strontium gallium nitride (Sr3GaN3) [P63/m, #176] / r2SCAN+rVV10 / volume 18.9 Å3/atom [experimental value: volume 19.25 Å³/atom (235 K, diffraction)]
yttrium tantalum oxide (YTa3O9) [P21/m, #11], interstitial Cu atom (Cu(i)) / r2SCAN, against HSE06's band edges / donor ionization energy ΔE_D from the conduction band edge 0.08 eV / ionization energy of the deepest defect level, measured from the nearer band edge 2.27 eV
NiGa2 [Im-3m], (100) surface, no spin / r2SCAN (remark: perhaps lowered by a distortion) / surface formation energy 1.08 J/m^2
K2Ni2C6O15 [R-3c] / r2SCAN+U / modulus of elasticity in shear 18 GPa / elastic modulus (E) 46 GPa
intermetallic La3Ni4 [R-3, #148] / r2SCAN / heat of formation -0.21 eV per atom
Ra4HfZr2TaO12 [P4/mmm, #123] / r2SCAN / bulk modulus 168 GPa
Ag15InAl16Te8S24 [P1, #1] / r2SCANh / volume 23.5 Å3/atom
cesium magnesium sulfide (Cs2Mg3S4) [Ibam, #72] / r2SCAN+rVV10 / heat of formation -1.64 eV per atom